First-principles data

* RbNaH2O2 (Pm), F substituting for O (5-fold site), under +1% of biaxial strain in the (001) plane (on the ordered crystal's own axes), 25% F: GGA-PBE cell parameter a 4.337 angstrom, b-axis lattice constant 4.171 angstrom, lattice parameter c 6.493 angstrom, mean dopant–nearest-neighbour distance 1.022 angstrom, relative variation of the volume per atom 7.290 %
* h-tungsten trioxide (P6/mmm, #191): r²SCAN cell parameter a 7.404 angstrom, lattice parameter c 3.808 angstrom [experimental value: a = 7.298, c = 3.899 Å (powder, diffraction)]